First-principles data

formula; space group; system; functional; remark; result; experiment
silver (Ag); -; pressurized to 3 GPa; SCC-DFTB (tight binding); -; mean atomic volume 18.7 Å3/atom; Ag (Fm-3m) at ambient pressure: volume 16.87 Å³/atom (diffraction)
Ga6P5As; P3m1; -; HSE; -; calculated minimum direct band gap 1.726 eV; -
ordered Zr0.5Ti0.5O2; R-3m; -; rigid-ion Morse (force field); -; "VRH shear modulus G 99.00 GPa; VRH-averaged elastic modulus E 263.6 GPa; C11 387.7 GPa; C12 169.1 GPa; C13 222.1 GPa; C33 343.9 GPa"; Zr0.5Ti0.5O2 (alloy, Pbcn): Young's modulus 161 GPa (impulse excitation on ceramics of several porosities)
ordered SnS0.6Te0.4; R-3m; -; SevenNet-l3i5 (machine-learned potential); -; B0 50 GPa; -
monoclinic copper(II) fluoride; -; -; GGA-PBE; not the ground state; largest on-site spin moment 0.723 Bohr magnetons; ordered moment 0.75 μB (for Cu, at 1.9 K, by neutron diffraction, on a powder)
BaCaRuO4; I4mm; -1% (001) biaxial strain; CHGNet 0.3.0 (machine-learned potential); -; mean atomic volume 14.4 Å3/atom; -
MgPtO2; R-3m; -; GGA-PBE; -; "mean density of states in a window of roughly ±0.2 eV centred on EF 0.917 states/eV per atom; Fermi velocity averaged over the Fermi surface 2.616 10⁵ m/s"; -
CrFe4Co10Ga5; R-3m; -; GGA-PBE; -; "lattice parameter along the a axis 4.044 angstrom; c 49.51 angstrom"; -